Computed values

cubic PbTiO3 [Pm-3m], started as Pm-3m; MS2; V/N 12 Å^3/atom [lab value: PbTiO3 (P4mm): volume 12.66 Å³/atom (90 K, diffraction)]
PtFeNi6 [Fm-3m]; PET-OMat-S (machine-learned potential); V/N 12 Å^3/atom
Pb2FeTaO6 [P4/mmm]; r²SCAN (remark: not the ground state; doubtful: it includes the strain energy of another functional's geometry); enthalpy of formation -2.1 eV per atom
NaLiTe [Pnma]; GGA-PBEsol; directional harmonic mean hole mass ⟨1/mh*⟩⁻¹ 0.458 mₑ
ZrTiN2 [P4/mmm], -0.5% uniaxial strain along [001]; WC; DOS near EF (about ±0.2 eV) 0.425 states/eV per atom
YSc3InN5 [Cm]; DFT-LDA; calculated smallest direct gap 1.220 eV
BaHfZn2 [P4/mmm], -1% uniaxial strain along [110]; GGA-PBEsol; min. optical phonon freq. at Γ (imag. as negative) 63.67 cm^-1
Bi4Te2Se [R-3m], +1.6% uniaxial strain along [1-100]; PBE+D3(BJ); V/N 33 Å^3/atom
wurtzite GaAs; HSE; calculated energy band gap 0.9 eV [lab value: GaAs (F-43m): band gap 1.4 eV (300 K)]
HfPtS2Se2 [Pm]; GGA-PBEsol (remark: doubtful: it includes the strain energy of another functional's geometry); enthalpy of formation -0.9 eV per atom
SiC3O8 [C2]; BLYP (remark: doubtful: it includes the strain energy of another functional's geometry); enthalpy of formation -1.3 eV per atom
BaZnF4 [Cmc21]; GGA-PBEsol; min. optical phonon freq. at Γ (imag. as negative) 49.45 cm^-1; mean electronic dielectric constant ε∞ 2.567; directionally averaged long-wavelength refractive index 1.602 [lab value: refractive index 1.5214 (at 589 nm, greatest principal value)]